| formula | symmetry | case | method | remark | volume [Å^3/atom] | experiment |
|---|---|---|---|---|---|---|
| AlSb | - | - | LDA | - | 28.8 | volume = 28.86 Å³/atom (diffraction) |
| Sb | Pm-3m | - | SCAN | - | 29.0 | volume = 31.55 Å³/atom (diffraction) |
| Nb<sub>2</sub>CoB<sub>2</sub> | P4/mnc | - | PBE | - | 11.4 | - |
| Na<sub>3</sub>LiCl<sub>3</sub>I | R3m | +1% equibiaxial strain in (0001) | PBEsol | - | 23.4 | - |
| In<sub>2</sub>Ga<sub>3</sub>PSb<sub>4</sub> | R3m | - | PW91 | - | 31.1 | - |
| Pb3Si | P3m1 | - | PET-MAD-S 1.6 (machine-learned potential) | - | 35.7 | - |
| SiGe | I-4m2 | - | PET-OMAD-S (machine-learned potential) | - | 16.6 | - |
| Rb2AgBiCl6 | P4/mmm | - | PET-MAD-S 1.6 (machine-learned potential) | - | 32.0 | - |
| Hf<sub>2</sub>N<sub>2</sub>O | I4/mmm | - | PBEsol | doubtful | 17.0 | - |
| Mg2GaAl3O8 | Cm | +1.5% uniaxial strain along [010] | MACE-MPA-0 (machine-learned potential) | - | 10.4 | - |
| SiO<sub>2</sub> | P6<sub>4</sub>22 | +3% equibiaxial strain in (0001) | PET-OMat-S (machine-learned potential) | - | 14.3 | unstrained SiO2 (P6222): volume = 13.23 Å³/atom (diffraction) |
| GaAlO<sub>3</sub> | R3c | -1.5% equibiaxial strain in (10-10) | PBEsol | - | 8.9 | - |